Calculated properties

Within DFT (PBE), Zr₂SrBaO₆ [P4/mmm, tetragonal] is found to have a stiffness matrix element C33 of 301.6 GPa, a stiffness matrix element C44 of 78.26 GPa, a Poisson's ratio (Hill) of 0.249, a longitudinal sound speed in the polycrystalline material of 6.946 km/s, a transverse wave speed cT in a polycrystalline solid of 4.013 km/s and a Debye temperature ΘD from the average sound velocity of 540.7 K. wurtzite LiI was studied in DFT (PBEsol), where its stiffness matrix element C33 equals 23.56 GPa, its stiffness matrix element C44 equals 4.32 GPa, its Poisson's ratio (Hill) equals 0.368, its longitudinal sound speed in the polycrystalline material equals 2.513 km/s, its transverse wave speed cT in a polycrystalline solid equals 1.148 km/s and its Debye temperature ΘD from the average sound velocity equals 121.6 K. As measured, LiI (Fm-3m) has a Poisson's ratio of 0.264 (single crystal, 300 K), a transverse speed of sound of 1.608 km/s (isotropic speed) and a Debye temperature of 200 K (from the low-temperature heat capacity). As measured, LiI (NaCl structure, Fm-3m) has a longitudinal speed of sound of 2.844 km/s (polycrystal, derived from elastic constants and density, VRH average). WSiAs [P4/nmm, tetragonal] was studied in r2SCAN meta-GGA, where its stiffness matrix element C33 equals 290.2 GPa, its stiffness matrix element C44 equals 96.50 GPa, its Poisson's ratio (Hill) equals 0.291, its longitudinal sound speed in the polycrystalline material equals 5.334 km/s, its transverse wave speed cT in a polycrystalline solid equals 2.894 km/s and its Debye temperature ΘD from the average sound velocity equals 386.2 K. argutite (GeO₂) was studied in PBE+D3, where its stiffness matrix element C33 equals 459.9 GPa, its stiffness matrix element C44 equals 113.7 GPa, its Poisson's ratio (Hill) equals 0.263, its longitudinal sound speed in the polycrystalline material equals 7.463 km/s, its transverse wave speed cT in a polycrystalline solid equals 4.232 km/s and its Debye temperature ΘD from the average sound velocity equals 652.6 K. As measured, it has a C33 of 599.4 GPa (rutile structure, 298 K), a C44 of 161.5 GPa (single crystal, ultrasonics), a Poisson's ratio of 0.256 (rutile, 293 K, Hill average of single-crystal elastic constants, ultrasonic pulse), a longitudinal speed of sound of 8.56 km/s (rutile, 298 K), a transverse speed of sound of 4.902 km/s (rutile, 293 K, Hill average of single-crystal elastic constants, ultrasonic pulse) and a Debye temperature of 870 K (tetragonal). S [P3221] was studied in DFT (PBEsol), where its stiffness matrix element C33 equals 120.1 GPa, its stiffness matrix element C44 equals 7.30 GPa and its Poisson's ratio (Hill) equals 0.255. When S (amorphous, glassy) is measured, the Poisson's ratio is 0.379 (273 K). Within DFT (PBE), hexagonal WO₃ [P6/mmm, hexagonal] is found to have a stiffness matrix element C33 of 568.9 GPa and a stiffness matrix element C44 of 61.34 GPa. GeSi₂ [P3m1, trigonal] was studied in DFT (PBE), where its stiffness matrix element C33 equals 171.9 GPa and its stiffness matrix element C44 equals 52.65 GPa. Within DFT (PBEsol), Al₂AsSb [R3m, rhombohedral] (pressure: 2 GPa) is found to have a stiffness matrix element C33 of 129.8 GPa and a stiffness matrix element C44 of 28.87 GPa. Within DFT-LDA, alpha-MgH₂ [P4₂/mnm, tetragonal] is found to have a stiffness matrix element C33 of 140.4 GPa, a stiffness matrix element C44 of 38.33 GPa, a Poisson's ratio (Hill) of 0.246, a longitudinal sound speed in the polycrystalline material of 8.174 km/s, a transverse wave speed cT in a polycrystalline solid of 4.743 km/s and a Debye temperature ΘD from the average sound velocity of 734.2 K. Ga₂InScO₆ [P-3m1, trigonal] was studied in DFT (PBEsol), where its stiffness matrix element C33 equals 276.4 GPa, its stiffness matrix element C44 equals 98.37 GPa, its Poisson's ratio (Hill) equals 0.315, its longitudinal sound speed in the polycrystalline material equals 7.157 km/s, its transverse wave speed cT in a polycrystalline solid equals 3.718 km/s and its Debye temperature ΘD from the average sound velocity equals 552.4 K. Within DFT (PBEsol), In2AlN3 [I-4m2] is found to have a stiffness matrix element C33 of 202.8 GPa, a stiffness matrix element C44 of 96.08 GPa, a Poisson's ratio (Hill) of 0.308, a Vickers hardness predicted by an empirical model of 10.31 GPa, a longitudinal sound speed in the polycrystalline material of 6.371 km/s and a transverse wave speed cT in a polycrystalline solid of 3.355 km/s. Within DFT (PBE), SnLi₂TeO₆ [R3, rhombohedral] is found to have a stiffness matrix element C33 of 241.4 GPa, a stiffness matrix element C44 of 98.66 GPa, a Poisson's ratio (Hill) of 0.217, a longitudinal sound speed in the polycrystalline material of 6.622 km/s, a transverse wave speed cT in a polycrystalline solid of 3.979 km/s and a Debye temperature ΘD from the average sound velocity of 593.5 K. MgI₂ [R-3m, rhombohedral] was studied in DFT-LDA, where its stiffness matrix element C33 equals 29.75 GPa, its stiffness matrix element C44 equals 7.21 GPa and its Poisson's ratio (Hill) equals 0.267. Within r2SCAN meta-GGA, ScInZn₄O₇ [P6₃/mmc, hexagonal] is found to have a stiffness matrix element C33 of 241.7 GPa and a stiffness matrix element C44 of 45.46 GPa. TiHfPb₂O₆ [P4mm, tetragonal] was studied in DFT (PBE) (remark: doubtful), where its stiffness matrix element C33 equals 87.17 GPa, its Poisson's ratio (Hill) equals 0.308 and its longitudinal sound speed in the polycrystalline material equals 4.244 km/s. Within GFN1-xTB (tight binding), ZrSi₅N₈ [I-4, tetragonal] is found to have a stiffness matrix element C33 of 242.0 GPa, a stiffness matrix element C44 of 74.97 GPa, a Poisson's ratio (Hill) of 0.361, a longitudinal sound speed in the polycrystalline material of 8.600 km/s, a transverse wave speed cT in a polycrystalline solid of 4.007 km/s and a Debye temperature ΘD from the average sound velocity of 603.6 K.